First-principles data

| Formula | Space group | Case | Method | Remark | Volume per atom [A^3/atom] | lab value |
|---|---|---|---|---|---|---|
| rhombohedral TaSe2 | R-3m, No. 166 | - | r²SCAN+D3(BJ) | - | 22 | TaSe2 (P63/mmc): volume = 21.75 Å³/atom (diffraction) |
| tetragonal ordered MgAgAs0.5P0.5 | P4/nmm, No. 129 | superlattice with 2/2 periodicity | HSE06 | - | 18 | - |
| tetragonal MnCoRu4Sb2 | P4/mmm, No. 123 | superlattice with 2/2 periodicity | PBEsol | not the ground state | 14 | - |
| orthorhombic NiGe | - | - | PBEsol | - | 13 | volume = 13.40 Å³/atom (diffraction) |
| Zr4CoRh | P4/mmm | 1 + 1 superlattice | PBEsol | - | 18 | - |
| trigonal AgInSeS | P3m1, No. 156 | superlattice with 3/3 periodicity | PBEsol | - | 20 | - |
| orthorhombic AgAlSe2 | Pmn2_1, No. 31 | - | r²SCAN | - | 25 | AgAlSe2 (I-42d): volume = 23.83 Å³/atom (diffraction) |
| rhombohedral ordered Al0.5Ga0.5N | R3m, No. 160 | superlattice with 1/1 periodicity | PET-MAD-S 1.6 (machine-learned potential) | - | 11 | - |